When CdZr3N4 [I4/mmm, no. 139] is calculated with MACE-MPA-0 (machine-learned potential) (remark: without LO-TO splitting), the ω_max(Γ) is 466 cm^-1.
When Li2CdSiSe4 [I-4, no. 82] is calculated with HSE06 (remark: without LO-TO splitting), the ω_max(Γ) is 420 cm^-1.
When IrNi2MgB [P4/mmm, no. 123] is calculated with HSE06 (remark: without LO-TO splitting), the ω_max(Γ) is 729 cm^-1.
When CuPbAsO4 [P-1] (-0.75% biaxial strain in the (001) plane) is calculated with r2SCAN (remark: without LO-TO splitting), the ω_max(Γ) is 826 cm^-1.
When InAlBAs3 [Pmn21, no. 31] is calculated with PET-OMAD-S (machine-learned potential) (remark: without LO-TO splitting), the ω_max(Γ) is 586 cm^-1.
When Ba2SbBr [P4/mmm, no. 123] (in the Sr2SbBr lattice) is calculated with PBEsol (remark: without LO-TO splitting), the ω_max(Γ) is 158 cm^-1.
We ran Stillinger-Weber (force field) on HgCdSe2 [P3m1, no. 156] (remark: without LO-TO splitting) and found that its ω_max(Γ) is 254 cm^-1.
We ran r2SCAN on AuAg4Sn [C2/m, no. 12] (remark: without LO-TO splitting) and found that its ω_max(Γ) is 143 cm^-1.
When B3N2P [I-4m2] is calculated with GFN1-xTB (tight binding) (remark: without LO-TO splitting), the ω_max(Γ) is 989 cm^-1.
In experiments on unstrained GeBi2Te4 (R-3m), the highest zone-centre phonon is 159.8 cm⁻¹ (single crystal, 4 K, Raman scattering). We ran LDA on GeBi2Te4 [R-3m] (+1.5% uniaxial strain along [1-100]) (remark: without LO-TO splitting) and found that its ω_max(Γ) is 151 cm^-1.
When VAu4 [I4/mmm] is calculated with HSE03 (remark: without LO-TO splitting), the ω_max(Γ) is 245 cm^-1.
We ran PBEsol on NaCu2PSe4 [I-42m, no. 121] (remark: without LO-TO splitting) and found that its ω_max(Γ) is 377 cm^-1.
We ran LDA on TlGaSSe [P63mc, no. 186] ((0001) plane strained biaxially by +3.6%) (remark: without LO-TO splitting) and found that its ω_max(Γ) is 268 cm^-1.
When Pb2HfSnO6 [Imm2, no. 44] (in the Pb2HfTiO6 lattice) is calculated with r2SCAN (remark: without LO-TO splitting), the ω_max(Γ) is 889 cm^-1.
We ran HISS on L12 ZrAl3 (P = 12 GPa) (remark: without LO-TO splitting) and found that its ω_max(Γ) is 390 cm^-1.
When MgGeP2O8 [C2/m, no. 12] (+2% [001] uniaxial strain, lateral dimensions fixed) is calculated with PBEsol (remark: without LO-TO splitting), the ω_max(Γ) is 1213 cm^-1.